Simulation summary

When AsSe (P21/c) at ambient pressure is measured, the volume is 26.63 Å³/atom (diffraction). Within PET-OMAD-S+D3(BJ) (machine-learned potential), AsSe (space group P21/c) (at 6 GPa) is found to have a volume of 20 A^3/atom.